DFT results

Formula & Space group & Case & Functional & Remark & Result & lab value \\
\hline
Ca$_{5}$Ge$_{3}$O$_{11}$ (01-1) & C2/m, monoclinic & - & DFT (r2SCAN) & - & surface energy 0.80 J/m2 & - \\
Mg$_{2}$Sb$_{4}$SiBr$_{8}$ & P3m1, trigonal & - & r2SCAN+rVV10 & - & theoretical band gap 1.18 eV & - \\
KAg$_{2}$TaS$_{4}$ & Ama2, orthorhombic & - & DFT (r2SCAN) & - & density 4.14 g/cm³; energy above competing phases 18 meV/atom; cohesive energy 4.18 eV/atom & - \\
Nb$_{6}$O & P4$_{2}$/mnm, tetragonal & - & DFT (r2SCAN) & - & volume 16.6 Å³/atom & - \\
BaSc2Ge2 & I4/mmm & - & r2SCAN+rVV10 & - & shear modulus 32 GPa; Young's modulus 71 GPa & - \\
LiIn2GaAs2Te2 & P-4m2 & (001) surface, against: TiO2 & r2SCAN+rVV10 & - & semilocal ionisation energy 4.02 eV; semilocal electron affinity 3.18 eV & - \\
BaSrI$_{4}$ & P2/m, monoclinic & - & r2SCAN+rVV10 & - & volume 48.2 Å³/atom & - \\
BaGa$_{4}$O$_{7}$ & P-31c, trigonal & - & derived from a search for surface states (r2SCAN) & may differ on a face or cut of like energy & share of the crystal's semilocal gap that the face keeps 90 % & - \\
RbInW2O8 & C2/c & - & DFT (r2SCAN) & - & volume 14.0 Å³/atom & RbInW2O8 (P-3m1): volume 18.70 Å³/atom (diffraction) \\
Li$_{12}$SiH$_{16}$ & I-43m, cubic & - & DFT (r2SCAN) & - & density 0.81 g/cm³; energy above competing phases 84 meV/atom; cohesive energy 2.41 eV/atom & - \\
KCa$_{2}$Ta$_{3}$O$_{10}$ & P-1, triclinic & - & DFT (r2SCAN) & - & energy of formation -3.18 eV/atom & - \\
rubidium perchlorate & I4$_{1}$/amd, tetragonal & - & hybrid DFT (HSE06) & - & theoretical least direct gap 7.77 eV & - \\
pyrite-type MgSe$_{2}$ & Pa-3, cubic & - & G₀W₀@r2SCAN (with r2SCAN's spin-orbit coupling added) & - & theoretical least direct gap by G0W0 with spin-orbit coupling 3.42 eV; theoretical excess of the least direct gap over the band gap by G0W0 with spin-orbit coupling 0.19 eV & - \\
K$_{2}$HfMo$_{2}$O$_{9}$ & P4$_{2}$/m, tetragonal & - & r2SCAN+U+rVV10 & - & density 3.04 g/cm³; energy above competing phases 125 meV/atom & - \\
Hf5Te6 & P-3m1 & - & r2SCAN+rVV10 & the magnetic order is undecided & net moment 0.10 μB/atom & - \\
Pt & Fm-3m & - & DFT (r2SCAN) & - & elongation of the equilibrium shape 1; flatness of the equilibrium shape 1; mean surface energy of the equilibrium shape 1.80 J/m²; formation energy of a 5 nm particle 0.217 eV per atom; sphericity of the equilibrium shape 0.96 & mean surface energy 2.28 J/m² (solid at melting point) \\